AgAuCuVTe4 (P222) was studied in HISS, where its calculated E_g (direct) equals 1.249 eV.
Within DFT-LDA, InAlSb2 (R3m) (+0.75% (0001) biaxial strain) (remark: doubtful: the gap is so narrow that the bands may be crossed or inverted) is found to have a calculated E_g (direct) of 0.140 eV.
Within HSE, W2Mo2Te5Se3 (Pm) is found to have a calculated E_g (direct) of 1.178 eV.
LaCuS2 (P3m1) was studied in WC, where its calculated E_g (direct) equals 1.712 eV.
Within r2SCAN+SOC, Na3AuC4N4 (R3c) is found to have a calculated E_g (direct) of 4.552 eV.
Within HSE, zinc-blende ZnS (F-43m) (+4.5% shear strain between [110] and [001]) is found to have a calculated E_g (direct) of 3.147 eV, an energy relative to the unstrained structure of 6.070 meV per atom and a shear stress σ_s of 2.164 GPa. When unstrained ZnS (β, F-43m) is measured, the band gap is 3.54 eV (300 K).
Na2AuH5 (I4mm) was studied in r²SCAN, where its calculated E_g (direct) equals 2.118 eV.
Ge3SiO8 (Cmmm) was studied in r2SCANh, where its calculated E_g (direct) equals 4.103 eV.
Within DD-r2SCANH, Mg3STe2 (P-3m1) (-1% (10-10) biaxial strain) is found to have a calculated E_g (direct) of 2.586 eV.
Within GGA-PBEsol, LuSbO4 (P2/c) (in the LuBiO4 lattice) is found to have a calculated E_g (direct) of 1.786 eV.
Sc2InAl2N5 (C2/m) was studied in r2SCAN+D3(BJ)-ATM, where its calculated E_g (direct) equals 2.429 eV.
Within HSE, spinel Mg2GeO4 is found to have a calculated E_g (direct) of 5.212 eV. Measurements on Mg2GeO4 (spinel, Fd-3m) find an optical gap of 5.1 eV (film, spectroscopic ellipsometry).
LuCuO2 (P6_3/mmc) (-0.5% (10-10) biaxial strain) was studied in DD-RSH-CAM, where its calculated E_g (direct) equals 5.221 eV.
Within r²SCAN, RaPdCl6 (R-3m) is found to have a calculated E_g (direct) of 0.943 eV.
Within RS-DDH, AlBAs2 (P-4m2) (+0.75% (001) biaxial strain) is found to have a calculated E_g (direct) of 1.163 eV.
Within HSEsol, 1T-HfSe2 (P-3m1) (+5.4% [1-100]/[11-20] shear strain) is found to have a calculated E_g (direct) of 1.730 eV. In the lab, unstrained HfSe2 (1T, P-3m1) shows a smallest direct gap of 2.02 eV (reflectivity).
Hf4ZrS5Se5 (P3m1) was studied in r2SCAN+D3(BJ), where its calculated E_g (direct) equals 1.204 eV.
BiInSb2Se6 (Cm) was studied in DFT-LDA, where its calculated E_g (direct) equals 0.448 eV.
Be2Cd3Se5 (R3m) was studied in HSE, where its calculated E_g (direct) equals 1.855 eV.
InAl7N5AsP2 (Pm) (uniaxial strain ∥ [010]: +1%) was studied in sX-LDA (remark: doubtful: the gap is so narrow that the bands may be crossed or inverted), where its calculated E_g (direct) equals 0.054 eV.
Within HSE12, AgGaSe2 (P-4m2) (+2.4% uniaxial strain along [110], other dimensions held) is found to have a calculated E_g (direct) of 1.154 eV. As measured, unstrained AgGaSe2 (I-42d) has a band gap of 1.83 eV (direct).
Within SOGGA11-X, GaBAs2 (R3m) (+1% (10-10) biaxial strain, out-of-plane dimension fixed) is found to have a calculated E_g (direct) of 2.647 eV.
LaCu2BiO2Se2 (P4mm) was studied in LC-ωPBE, where its calculated E_g (direct) equals 5.477 eV.
Within HSE, InAl5N4As2 (R3) (+0.8% (0001) biaxial strain) is found to have a calculated E_g (direct) of 2.375 eV.